Task: estimate the PBE result for Ge2Sn3SiN8 (Pm, No. 6).
Answer: calculated bandgap 1.17 eV

Task: estimate the r2SCAN result for B19 PtTi (Pmma, No. 51).
Answer: calculated bandgap 0.00 eV

Task: estimate the HSE06@PBE result for a (100)-oriented film of HfO2 (about 10 Å thick, with Se for the outermost O).
Answer: calculated bandgap 1.73 eV

Task: estimate the r2SCAN result for Al5P3As2 (Imm2).
Answer: calculated bandgap 1.81 eV

Q: What does HSE06@PBE give for a (11-20)-oriented surface of GaInPAs (R3m, No. 160) (4.1 Å film)?
A: The calculated bandgap is 2.39 eV.

Q: What does HSE06 give for a sheet of In2SeS (P3m1) (4 layers)?
A: The calculated bandgap is 1.58 eV.

Task: estimate the PBE0@PBE result for the (11-20) surface of ilmenite-type MgGeO3 (R-3) (9.9 Å film).
Answer: calculated bandgap 5.13 eV
As measured, bulk MgGeO3 (Pbca) has an optical gap of 5.68 eV (polycrystal, 295 K, diffuse reflectance).

Task: estimate the PBEsol result for a (0001)-oriented surface of β-Si3N4 (5.8 Å film).
Answer: calculated bandgap 2.33 eV
In the lab, bulk Si3N4 (amorphous) shows a band gap of 5.0 eV (stoichiometric).

Task: estimate the HSE06@PBE result for a (101)-oriented film of ZrO2 (about 15 Å thick, with Se for the outermost O).
Answer: calculated bandgap 2.42 eV

Q: What does HSE06 give for the (11-20) surface of MgCdS2 (P3m1) (8.2 Å film)?
A: The calculated bandgap is 3.48 eV.

Q: What does PBE+D3(BJ) give for a (11-20)-oriented surface of PbSb2O6-type CaSb2O6 (8.0 Å film)?
A: The calculated bandgap is 1.78 eV.
As measured, bulk CaSb2O6 (P-31m) has a band gap of 5.0 eV (powder, optical).

Task: estimate the PBE result for a (11-20)-oriented surface of ZnHgS2 (P3m1, No. 156) (7.9 Å film).
Answer: calculated bandgap 1.59 eV

Task: estimate the RPBE result for the (001) surface of PdAl (P213) (9.8 Å film).
Answer: calculated bandgap 0.00 eV

Task: estimate the r2SCAN result for trigonal NbLiO3.
Answer: calculated bandgap 3.94 eV
When NbLiO3 (R3c) is measured, the band gap is 4.09 eV (UV absorption edge).

Task: estimate the LDA result for GaLiO2 (I41/amd, No. 141).
Answer: calculated bandgap 3.34 eV
In the lab, GaLiO2 (Pna21) shows a band gap of 5.6 eV (powder, optical band gap).

Task: estimate the HSE06 result for SnZn2Mg2SiO8 (Imm2, No. 44).
Answer: calculated bandgap 3.80 eV

Task: estimate the HSE03 result for a sheet of InSe (R3m) (1 layer).
Answer: calculated bandgap 2.30 eV
Experimentally, InSe (rhombohedral gamma, R3m) has a band gap of 1.34 eV (few layers, 12 nm, photoluminescence).

Q: What does PBE give for a (11-20)-oriented surface of Sn2SeTe (R-3m, No. 166) (4.3 Å film)?
A: The calculated bandgap is 1.02 eV.

Q: What does LDA give for Co6MgSi6 (P6/mmm, No. 191)?
A: The calculated bandgap is 0.00 eV.

Q: What does WC give for MoSeTe (P63mc, No. 186)?
A: The calculated bandgap is 0.53 eV.

Q: What does LDA give for a (10-10)-oriented surface of hexagonal H4NF (7.5 Å film)?
A: The calculated bandgap is 5.81 eV.

Task: estimate the HSE06@PBE result for a (110)-oriented surface of AlSb (6.6 Å film).
Answer: calculated bandgap 0.63 eV
When bulk AlSb (F-43m) is measured, the band gap is 1.63 eV (300 K).

Q: What does LDA give for the (110) surface of CuPN2 (I-42d) (6.2 Å film)?
A: The calculated bandgap is 1.56 eV.

Q: What does HSE06@PBE give for an isolated sheet of t-SnBaF4 (1 layer)?
A: The calculated bandgap is 5.16 eV.

Q: What does rev-vdW-DF2 give for an isolated sheet of CrTiCl6 (C2, No. 5) (1 layer) (remark: doubtful: the gap is so narrow that the bands may be crossed or inverted)?
A: The calculated bandgap is 0.11 eV.

Q: What does HSE06@PBE give for a (11-20)-oriented surface of GeSi3 (R3m, No. 160) (7.8 Å film, hydrogen-capped)?
A: The calculated bandgap is 1.83 eV.

Q: What does PBEsol+D3 give for MgGeP2 (I-42d)?
A: The calculated bandgap is 1.34 eV.
Measurements on MgGeP2 (sphalerite, F-43m) find a band gap of 2.0 eV.

Task: estimate the PBEsol0 result for PbZrBa2O6 (I4/m, No. 87).
Answer: calculated bandgap 4.39 eV

Q: What does r2SCAN give for AlGa2InAs4 (Cm, No. 8)?
A: The calculated bandgap is 0.94 eV.

Q: What does PBE give for a (100)-oriented surface of GaLaBaO4 (I4mm, No. 107) (9.9 Å film)?
A: The calculated bandgap is 2.05 eV.

Q: What does PW91 give for CaCl2 (Fm-3m)?
A: The calculated bandgap is 4.86 eV.
Experiment gives CaCl2 (Pnnm) a band gap of 10.5 eV (single crystal, XPS and quantum yield).

Task: estimate the HSE06@PBE result for InLuO3 (R-3, No. 148).
Answer: calculated bandgap 4.54 eV